Within HSE06@PBE, a sheet of MoSSe (space group #186) (N = 3 layers) (remark: doubtful) is found to have an ionization potential of 4.0 eV. Within WC, a sheet of Al6Te3Se2S (remark: doubtful) is found to have a CBM depth below vacuum of 3.8 eV. A sheet of Ga2TeSe was studied in HSE06@PBE, where its computed band gap Eg equals 2.0 eV. A neutral vacant Mo site (VMo) (next to 2 S, 1 Se and 3 Te) in a sheet of Mo4SeS3Te4 (simulation box of 36 atoms) was studied in r2SCAN (remark: doubtful: the moment doesn't fit the electron count, so bands are partly filled on this k-mesh), where its total spin moment ms of the cell equals 1.492 Bohr magnetons and its highest spin moment of any atom equals 0.232 Bohr magnetons. Within PET-MAD-S 1.6 (machine-learned potential), HfZr2CN2 (space group #71) is found to have a formation energy of -1.7 eV atom⁻¹. Within MACE-MPA-0 (machine-learned potential), a sheet of In2TaNbP4Br4 is found to have an alloy formation energy referenced to the corresponding InNbP2Br2 and InTaP2Br2 sheets of -2.956 meV per atom. Within LDA+U, Ba2TiSnO6 (space group P4/mmm) is found to have a computed band gap Eg of 2.3 eV. Within GFN1-xTB (tight binding), NbWS2Se2 (space group #187) (remark: doubtful: it relaxed to a cell whose proportions differ from the given one's by over 8%) is found to have an electronic density of states near the Fermi level (within about 0.4 eV) of 0.566 states/eV per atom. The (001) surface of CaBi2 (space group Cmcm) (11.3 Å film) was studied in r2SCAN, where its mean NN distance equals 3.203 Å, its distance between the top and bottom atomic planes of the slab equals 9.317 Å and its shortest nearest-neighbor distance equals 2.986 Å. Within HSE06@PBE, HfZrS3Se (space group #8) is found to have a computed band gap Eg of 1.5 eV. Within RPBE, the (100) surface of CdZn4SSe4 (space group Imm2) (6.0 Å film) is found to have an ionization potential of 5.6 eV. zinc-blende CdTe (110) (space group #216) (13.9 Å thick film) was studied in PBE, where its CBM depth below vacuum equals 3.9 eV. As measured, CdTe (F-43m) has an electron affinity of 4.28 eV. A neutral O interstitial in TaRu3 (space group Pm-3m) (32-atom cell) was studied in r2SCAN, where its electronic density of states near the Fermi level (within about 0.4 eV) equals 0.905 states/eV per atom. Within WC, Sb2ScFeO6 (space group #160) (remark: not the ground state) is found to have a computed band gap Eg of 1.0 eV. Within r2SCAN, orthorhombic RuB2 (100) (7.1 Å thick film) is found to have a γ_surf of 2.7 J m⁻². Within HSE06@PBE, a sheet of Sb2STe2 (space group #160) (N = 2 layers) (remark: doubtful) is found to have a CBM depth below vacuum of 5.2 eV. The (110) surface of LiInO2 (space group I41/amd) (7.7 Å film) was studied in PBEsol, where its CBM depth below vacuum equals 3.8 eV. A neutral vacant Zr site (VZr) (site 1 of 2) in a sheet of HfZr2TaS8 (pure-element reservoirs, 24-atom supercell) was studied in PBE (remark: doubtful: it includes the strain energy of another functional's geometry), where its energy of formation equals 6.6 eV. W2Mo3 (space group C2/m) was studied in PBEsol, where its unit cell dimension a equals 9.930 Å, its b-axis length equals 3.136 Å and its cell parameter along the c axis equals 7.022 Å. IrSi2 (111) (space group #225) (6.6 Å thick film) was studied in r2SCAN, where its computed band gap Eg equals 0.0 eV. WGeSi (space group I4mm) was studied in PBEsol, where its cell volume per atom equals 14 Å³ per atom. A sheet of NbW2S6 (space group Cm) (1 layer) was studied in MACE-MPA-0 (machine-learned potential) (remark: doubtful: it includes the strain energy of another functional's geometry), where its formation energy equals -0.9 eV atom⁻¹. Within r2SCAN+D3(BJ), the (010) surface of Sc3AlN4 (space group C2/m) (7.7 Å film) is found to have an ionization potential of 3.5 eV. A neutral vacant Zn site (VZn) (site 1 of 5) in ZnS (space group #8) (simulation box of 30 atoms) was studied in PBEsol (remark: doubtful), where its total spin moment ms of the cell equals 0.120 Bohr magnetons and its highest spin moment of any atom equals 0.025 Bohr magnetons. Within rev-vdW-DF2, a sheet of PdTaNbS6 (space group #8) (N = 2 layers) is found to have an electronic density of states near the Fermi level (within about 0.2 eV) of 0.164 states/eV per atom. The (11-20) surface of CdGePAs (space group R3m) (6.2 Å film) was studied in PET-OMAD-S (machine-learned potential), where its γ_surf equals 0.5 J m⁻². Ge2NBr (space group #31) was studied in LDA, where its formation energy equals -0.3 eV atom⁻¹. Within MACE-MPA-0 (machine-learned potential), YScTa2O8 (space group #1) is found to have a cell volume per atom of 12 Å³ per atom. Within PBEsol, a neutral Co-on-Nb antisite (CoNb) in ordered Ta0.5Nb0.5Co2 (space group #216) (pure-element reservoirs, 24-atom supercell) is found to have an energy of formation of 0.7 eV. SiO2 (110) (space group #20) (8.8 Å thick film) was studied in PBE, where its CBM depth below vacuum equals 4.5 eV. As measured, SiO2 (amorphous) has an electron affinity of 0.9 eV (300 K, approximate). Within HSE06@PBE, rutile SnO2 (001) (space group #136) (6.4 Å thick film) is found to have an ionization potential of 8.3 eV. Experimentally, SnO2 (P42/mnm) has an ionisation energy of 8.6 eV. Lu (0001) (space group #194) (13.4 Å thick film) was studied in PBEsol+SOC, where its electronic density of states near the Fermi level (within about 0.2 eV) equals 2.122 states/eV per atom.